Task: estimate the GGA-PBE result for NbSiC2 in R3m, rhombohedral.
Answer: average volume per atom 12 Å3/atom

Task: estimate the SevenNet-l3i5+D3(BJ) (machine-learned potential) result for cubic STO (biaxially strained by -1% in the (001) plane).
Answer: total energy per atom referenced to zero strain 2.737 meV per atom and ⟨σ∥⟩ (tension positive) -3.717 GPa

Q: What does WC give for rutile VO2 in P42/mnm (+2.4% biaxial strain in the (001) plane, other dimensions held)?
A: The DOS within ~0.2 eV of EF is 0.559 states/eV per atom, the spin polarisation near the Fermi level is 98.12 % and the largest atomic spin magnetic moment is 1.056 μ_B.

Task: estimate the r²SCAN result for Sc2Y3B3N8 in Pm, monoclinic.
Answer: calculated minimum vertical band gap 1.165 eV

Task: estimate the GGA-PBE result for TiVO4 in P21/m, monoclinic (biaxially strained by -4.5% in the (100) plane) (remark: doubtful: the cell's symmetry or starting geometry may have kept it from a lower structure).
Answer: conduction-band effective mass 1.27 m0

Q: What does HSE06@PBE give for Ga2AlAs3 in P3m1, trigonal (P3m1 configuration, 17% heteroatomic pairs)?
A: The calculated band gap Eg is 1.2 eV.

Task: estimate the GGA-PBEsol result for La2Ag4PbGa in R-3m (remark: doubtful: it includes the strain energy of another functional's geometry).
Answer: heat of formation -0.3 eV/atom

Task: estimate the GGA-PBEsol result for SnGe2O6 in C2/c, monoclinic (+1% biaxial strain in (001), no Poisson relaxation).
Answer: total energy per atom referenced to zero strain 1.440 meV per atom and ⟨σ∥⟩ (tension positive) 1.741 GPa

Task: estimate the PET-MAD-S 1.6 (machine-learned potential) result for Ba2SbNbTe6 in P-3m1.
Answer: elastic modulus C11 47.01 GPa, elastic modulus C12 28.97 GPa, elastic modulus C13 11.09 GPa, elastic modulus C33 20.15 GPa and elastic modulus C44 -8.14 GPa

Task: estimate the GGA-PBE result for LaPdGa6 in P4/mmm (-3.6% biaxial strain in the (110) plane).
Answer: DOS within ~0.2 eV of EF 0.283 states/eV per atom and ⟨σ∥⟩ (tension positive) -4.091 GPa

Q: What does Stillinger-Weber (force field) give for ordered Zn0.5Hg0.5S in P-4m2, tetragonal?
A: The B0 is 77 GPa.

When unstrained BP (F-43m) is measured, the volume is 11.68 Å³/atom (diffraction).
Task: estimate the PET-OMAD-S (machine-learned potential) result for zincblende boron phosphide in F-43m, cubic (biaxially strained by -3% in the (111) plane).
Answer: average volume per atom 11 Å3/atom

Task: estimate the GW (G₀W₀@PBEsol) result for ordered Sn0.5Ge0.5O in P4mm, tetragonal.
Answer: calculated minimum vertical band gap 2.707 eV

Measurements on ZnS (R3m) find a volume of 19.85 Å³/atom (15-layer polytype, diffraction).
Task: estimate the r²SCAN result for 15R-zinc sulphide.
Answer: average volume per atom 20 Å3/atom

Q: What does GW (G₀W₀@PBE) give for ordered Ge0.25Si0.75 in R3m, rhombohedral (+4.5% biaxial strain in (0001), no Poisson relaxation)?
A: The calculated band gap Eg is 0.7 eV.

Q: What does GGA-PBE give for SrCu2O2 in I41/amd (-1.6% biaxial strain in the (001) plane)?
A: The average volume per atom is 15 Å3/atom.

Q: What does GGA-PBEsol give for cubic CsSnCl3 in Pm-3m?
A: The G_Hill is 10.46 GPa, the VRH Young's modulus is 27.69 GPa, the elastic modulus C11 is 59.23 GPa, the elastic modulus C12 is 9.61 GPa and the elastic modulus C44 is 5.34 GPa.

Q: What does TPSS give for cubic PTO (remark: doubtful)?
A: The conduction-band effective mass is 0.69 m0.

Q: What does GGA-PBEsol give for HfWO5 in C2, monoclinic (+3.6% biaxial strain in (100), no Poisson relaxation)?
A: The conduction-band effective mass is 1.84 m0.

Q: What does SevenNet-l3i5 (machine-learned potential) give for NbSeF2 in P4/mmm?
A: The average volume per atom is 22 Å3/atom.

Q: What does GGA-PBE give for ordered PbS0.5Se0.5 in P4/mmm, tetragonal (remark: doubtful: it includes the strain energy of another functional's geometry)?
A: The heat of formation is -0.5 eV/atom.

Q: What does rev-vdW-DF2 give for CdGe2HfO5 in P3m1, trigonal (lattice fixed to that of ZnGe2HfO5)?
A: The mean nearest-neighbor separation is 2.082 Å and the avg. NN distance at the Cd site (3 neighbors) is 2.079 Å.

Task: estimate the r²SCAN result for In2ScLaO6 in P-6m2, hexagonal.
Answer: elastic modulus C13 77.56 GPa, elastic modulus C33 193.7 GPa, elastic modulus C44 33.38 GPa and Hill-averaged Poisson ratio 0.426

Q: What does SevenNet-0 (machine-learned potential) give for ZrCrN2 in P-6m2, hexagonal?
A: The lowest Γ-point phonon frequency excluding acoustic modes (imaginary reported as negative) is -214.3 1/cm.